{"compound": "monoclinic La₂YCu₃O₆", "space_group": "C2/m, No. 12", "system": "(001) plane strained biaxially by +1.5%", "method": "r2SCAN", "calculated band gap [eV]": 2.8}
{"compound": "orthorhombic Ba₂TlP₂", "space_group": "Cmc2₁, No. 36", "method": "r2SCAN", "volume [Å³/atom]": 33}
{"compound": "trigonal Hf₂SnS₅Se", "space_group": "P3m1, No. 156", "method": "PET-OMAD-S+D3(BJ) (machine-learned potential)", "energy of formation [eV/atom]": -1.3}
{"compound": "TiNb4", "space_group": "C2/m", "system": "-0.8% uniaxial strain along [100]", "method": "r2SCAN", "lattice constant a [Å]": 13.73, "lattice constant b [Å]": 4.634, "lattice constant c [Å]": 2.825, "density [g/cm³]": 7.838, "mean distance to the nearest neighbour [Å]": 2.807, "shortest distance from Ti to its first shell of neighbours [Å]": 2.825}
{"compound": "monoclinic SrCaFeN₂", "space_group": "C2/m, No. 12", "system": "ε_[100] = -2.25%, uniaxial", "method": "PBEsol0", "calculated smallest direct gap [eV]": 2.960, "largest spin moment on one atom [μB]": 3.209}
{"compound": "IF5", "space_group": "Cmc21", "system": "+3% biaxial strain in the (001) plane", "method": "r2SCAN", "calculated smallest direct gap [eV]": 5.590}
{"compound": "monoclinic BaTi₂O₅", "space_group": "C2/m, No. 12", "system": "at 12 gigapascals", "method": "r2SCANh", "calculated smallest direct gap [eV]": 3.619}
{"compound": "tetragonal HfMn₂AsP", "space_group": "I4mm, No. 107", "method": "RPA@r2SCAN", "energy relative to the P4/mmm order [meV/atom]": -6.949}
{"compound": "orthorhombic ScInTe₃", "space_group": "Cmc2₁, No. 36", "method": "HSE06+D3", "calculated smallest direct gap [eV]": 1.345}
{"compound": "wolframite-type MgWO₄", "space_group": "P2/c, No. 13", "system": "ε_[010] = -1%, uniaxial", "method": "r2SCAN", "energy relative to the unstrained cell [meV/atom]": 0.702, "uniaxial stress, positive in tension [GPa]": -1.843}
{"compound": "trigonal Fe₉Al₂Si", "space_group": "P-3m1, No. 164", "method": "r2SCAN", "bulk modulus [GPa]": 168}
{"compound": "Ag2ScAlS2Te2", "space_group": "C2", "method": "r2SCAN", "energy of formation [eV/atom]": -0.8}
{"compound": "tetragonal YSc₂AlC", "space_group": "P4/mmm, No. 123", "method": "vdW-DF2", "elastic constant C33 [GPa]": 189.3, "elastic constant C44 [GPa]": 59.47, "Poisson's ratio (Hill average)": 0.187, "longitudinal speed of sound in a polycrystal [km/s]": 7.072, "transverse speed of sound in a polycrystal [km/s]": 4.387, "elastic Debye temperature [K]": 522.9}
{"compound": "BiSbSe₃", "system": "two-dimensional structure", "method": "PBEsol", "electron affinity [eV]": 5.0}
{"compound": "Pt10AlGaAs2", "space_group": "I4/mmm", "system": "on the lattice of Ni10AlGaAs2", "method": "SCAN", "density of states within about 0.4 eV of the Fermi level [states/eV per atom]": 0.127}
{"compound": "tetragonal NiCuAl₂", "space_group": "P4/mmm, No. 123", "system": "(001) plane strained biaxially by -1%", "method": "PET-OMAD-S (machine-learned potential)", "volume [Å³/atom]": 12}
{"compound": "tetragonal Ba₄CdO₅", "space_group": "I4/m, No. 87", "system": "at the lattice parameters of Ba₄SrO₅", "method": "SCAN+rVV10", "remark": "doubtful", "hole mass (harmonic mean over directions) [m_e]": 1.108}
{"compound": "monoclinic Cd₃Zn₂Te₅", "space_group": "Cm, No. 8", "system": "(100) plane strained biaxially by -0.8%", "method": "r2SCAN", "calculated band gap [eV]": 1.3, "expt.": "Zn0.40Cd0.60Te (alloy, F-43m): band gap 1.84 eV (film, 4.5 K, exciton photoluminescence plus binding energy)"}
{"compound": "tetragonal Ti₅Mo₄Al", "space_group": "P4/mmm, No. 123", "method": "BLYP", "density of states within about 0.2 eV of the Fermi level [states/eV per atom]": 1.332}
{"compound": "cubic BaSrFeSbO₆", "space_group": "F-43m, No. 216", "method": "mBEEF", "net moment [μB/atom]": 0.5}
{"compound": "triclinic C₁₂H₁₂Cl₄AgN₂", "space_group": "P-1, No. 2", "method": "r2SCAN", "remark": "doubtful: a missing or small moment may come from starting with too little spin, or none", "density of states within about 0.4 eV of the Fermi level [states/eV per atom]": 0.082}
{"compound": "RbPbTe2", "space_group": "I4/mcm", "method": "r2SCAN", "energy of formation [eV/atom]": -0.7}
{"compound": "ScSi2", "space_group": "Cmcm", "system": "+4.5% shear strain between [010] and [100]", "method": "HSE06", "calculated band gap [eV]": 0.0}
{"compound": "hexagonal InGaO₃", "space_group": "P6₁, No. 169", "method": "PBEsol", "calculated smallest direct gap [eV]": 2.076, "expt.": "InGaO3 (β-Ga2O3 type, C2/m): band gap 3.3 eV (approximate)"}